InAlO<sub>3</sub> in R3m / r²SCAN / lattice constant a: 3.243 Å / lattice constant c: 17.94 Å / density: 5.787 g/cm³ / mean distance to the nearest neighbour: 1.936 Å / shortest distance from Al to its first shell of neighbours: 1.872 Å / longest distance from Al to its first shell of neighbours: 1.890 Å
Ti3NiPd2Ge3 in Amm2, +3% uniaxial strain along [100] / r²SCAN / lattice constant a: 3.838 Å / lattice constant b: 11.22 Å / lattice constant c: 6.303 Å / density: 7.747 g/cm³ / mean distance to the nearest neighbour: 2.479 Å / shortest distance from Pd to its first shell of neighbours: 2.466 Å
CuIn<sub>4</sub>AlSe<sub>8</sub> in P-42m / r²SCAN / lattice constant a: 5.834 Å / lattice constant c: 11.31 Å / density: 5.094 g/cm³ / mean distance to the nearest neighbour: 2.461 Å
Ga<sub>2</sub>BP<sub>3</sub> in P3m1, -2.4% axial strain in the [0001] direction / r²SCAN / lattice constant a: 3.665 Å / lattice constant c: 8.814 Å / density: 3.938 g/cm³ / mean distance to the nearest neighbour: 2.151 Å / shortest distance from P to its first shell of neighbours: 1.937 Å / longest distance from P to its first shell of neighbours: 2.310 Å
Ga<sub>2</sub>NAs in P3m1, (0001) in-plane biaxial strain of +1% / r²SCAN / lattice constant a: 3.620 Å / lattice constant c: 5.973 Å / density: 5.595 g/cm³ / mean distance to the nearest neighbour: 2.099 Å / shortest distance from As to its first shell of neighbours: 2.342 Å / longest distance from As to its first shell of neighbours: 2.450 Å
ZrPtGe in F-43m / r²SCAN / lattice constant a: 6.170 Å / density: 10.15 g/cm³ / mean distance to the nearest neighbour: 2.672 Å / shortest distance from Pt to its first shell of neighbours: 2.672 Å / longest distance from Pt to its first shell of neighbours: 2.672 Å
B2 NiMn in Pm-3m / r²SCAN / lattice constant a: 2.923 Å / density: 7.559 g/cm³ / mean distance to the nearest neighbour: 2.531 Å / shortest distance from Mn to its first shell of neighbours: 2.531 Å / longest distance from Mn to its first shell of neighbours: 2.531 Å; vs measured: a = 2.97 Å (β, cubic, powder, precipitate isolated from aged Fe-Ni-Mn martensite, X-ray diffraction)
Ag<sub>5</sub>BrI<sub>4</sub> in I4/mmm / r²SCAN / lattice constant a: 4.301 Å / lattice constant c: 30.17 Å / density: 6.707 g/cm³ / mean distance to the nearest neighbour: 2.956 Å / shortest distance from Br to its first shell of neighbours: 2.883 Å / longest distance from Br to its first shell of neighbours: 3.041 Å
Sc<sub>2</sub>H<sub>2</sub>IBr<sub>3</sub> in P3m1 / r2SCAN+D3(BJ) / lattice constant a: 3.643 Å / lattice constant c: 14.18 Å / density: 4.673 g/cm³ / mean distance to the nearest neighbour: 2.457 Å
Ir<sub>2</sub>RhCu in P4mm / r²SCAN / lattice constant a: 2.714 Å / lattice constant c: 7.318 Å / density: 16.97 g/cm³ / mean distance to the nearest neighbour: 2.638 Å
zinc-blende BeSe in F-43m, -1.2% biaxial strain in the (111) plane / r²SCAN / lattice constant a: 5.134 Å / density: 4.319 g/cm³ / mean distance to the nearest neighbour: 2.218 Å / shortest distance from Se to its first shell of neighbours: 2.218 Å / longest distance from Se to its first shell of neighbours: 2.237 Å / strain normal to the (111) plane: 0.468 %; vs measured: unstrained BeSe (sphalerite, F-43m): density = 4.315 g/cm³; unstrained BeSe (zincblende, F-43m): a = 5.11 Å
InAl<sub>4</sub>P<sub>3</sub>Sb<sub>2</sub> in R3m / r²SCAN / lattice constant a: 4.128 Å / lattice constant c: 50.67 Å / density: 3.725 g/cm³ / mean distance to the nearest neighbour: 2.442 Å
Sr<sub>2</sub>Ru<sub>4</sub>Ge<sub>2</sub>AsP in Amm2, (100) in-plane biaxial strain of -2% / r²SCAN / lattice constant a: 6.011 Å / lattice constant b: 5.839 Å / lattice constant c: 10.41 Å / density: 7.548 g/cm³ / mean distance to the nearest neighbour: 2.522 Å / shortest distance from Ge to its first shell of neighbours: 2.421 Å
trigonal Se in P3121, +3% uniaxial strain along [0001] / r2SCAN+D3(BJ) / lattice constant a: 4.236 Å / lattice constant c: 5.171 Å / density: 4.896 g/cm³ / mean distance to the nearest neighbour: 2.398 Å / shortest distance from Se to its first shell of neighbours: 2.398 Å / longest distance from Se to its first shell of neighbours: 2.398 Å; vs measured: unstrained Se (gray, P3121): a = 4.36, c = 4.95 Å (298 K); unstrained Se (hexagonal-rhombohedral, gray, P3121): density = 4.8 g/cm³
HfPd in P2<sub>1</sub>/m / r²SCAN / lattice constant a: 3.301 Å / lattice constant b: 4.347 Å / lattice constant c: 5.409 Å / density: 12.80 g/cm³ / mean distance to the nearest neighbour: 2.769 Å / β of the conventional cell: 107.7 °
L12 Ni<sub>3</sub>Sn / r²SCAN / lattice constant a: 3.688 Å / density: 9.757 g/cm³ / mean distance to the nearest neighbour: 2.608 Å / shortest distance from Ni to its first shell of neighbours: 2.608 Å / longest distance from Ni to its first shell of neighbours: 2.608 Å; vs measured: a = 3.734 Å (single crystal, single-crystal X-ray diffraction)